DFT results

In experiments on CsCl (Fm-3m), the volume is 43.24 Å³/atom (diffraction).
Q: What does PET-MAD-S 1.6+D3(BJ) (machine-learned potential) give for rocksalt CsCl?
A: The volume per atom is 41.7 A^3/atom.

Q: What does PBEsol give for TiAlN2 [P-4m2, tetragonal]?
A: The theoretical density is 3.793 g/cm3, the mean nearest-neighbor separation is 1.929 Å, the a-axis lattice constant is 3.170 Å, the cell length c is 4.483 Å and the mean distance between the titanium site and the 4 closest atoms is 1.965 Å.

As measured, SnSSe (alloy, P-3m1) has a band gap of 1.59 eV (nanostructure, diffuse reflectance).
Task: estimate the PBE+D3(BJ) result for 1T-SnSSe (at 3 GPa).
Answer: computed band gap 0.45 eV

Q: What does PBEsol give for Fe7Co6Ni [P2/m, monoclinic] (remark: doubtful: it includes the strain energy of another functional's geometry)?
A: The formation energy per atom is 0.01 eV per atom.

Q: What does PBEsol give for HfTiGe2Si2 [C2, monoclinic] (+2.4% biaxial strain in the (001) plane, other dimensions held)?
A: The mean nearest-neighbor separation is 2.637 Å, the shortest center-to-vertex distance in the Si coordination polyhedron is 2.628 Å and the maximum first-shell bond length around silicon is 3.367 Å.

Experiment gives unstrained CuInSe2 (I-42d) a volume of 24.26 Å³/atom (diffraction).
Q: What does PET-OMAD-S (machine-learned potential) give for chalcopyrite CuInSe2 [I-42d] (+1% biaxial strain in the (110) plane)?
A: The volume per atom is 24.3 A^3/atom.

Q: What does r²SCAN give for SrHf3O6 [P4/mmm, tetragonal]?
A: The computed band gap is 0.00 eV.

Task: estimate the PBE result for Ge3N4 [I-43d, cubic].
Answer: volume per atom 11.6 A^3/atom

Q: What does PBE give for LiCl [Pm-3m, cubic]?
A: The E − E_rocksalt is 282.4 meV/atom.

Task: estimate the PET-OMat-S+D3(BJ) (machine-learned potential) result for Au3SbS3 [R3c, rhombohedral].
Answer: volume per atom 21.4 A^3/atom

Q: What does PBE give for HgSnSeTe [Ima2]?
A: The maximum first-shell bond length around selenium is 3.020 Å.

Q: What does PET-OMAD-S (machine-learned potential) give for Ba4Mg2In2Si3Ge [Fmm2] (-1% uniaxial strain along [001])?
A: The volume per atom is 29.6 A^3/atom.

Task: estimate the rev-vdW-DF2 result for Sn4STe7 [P3m1] (on the lattice of Mo4STe7).
Answer: mean nearest-neighbor separation 2.976 Å and mean distance between the tin site and the 6 closest atoms 3.003 Å

In the lab, ZnSe (F-43m) shows a density of 5.26 g/cm³ (300 K).
Q: What does PBE+D3(BJ) give for ZnSe [P4/nmm, tetragonal]?
A: The a-axis lattice constant is 4.072 Å, the cell length c is 5.193 Å, the theoretical density is 5.567 g/cm3, the mean nearest-neighbor separation is 2.519 Å, the shortest center-to-vertex distance in the Zn coordination polyhedron is 2.519 Å and the maximum first-shell bond length around zinc is 2.519 Å.

Task: estimate the PET-MAD-S 1.6 (machine-learned potential) result for YSc2GaN4 [C2/m, monoclinic].
Answer: bulk modulus B0 186 GPa

Q: What does PBEsol give for NaLiGa2Se4 [C2221, orthorhombic] (+1.5% uniaxial strain along [010])?
A: The volume per atom is 25.7 A^3/atom.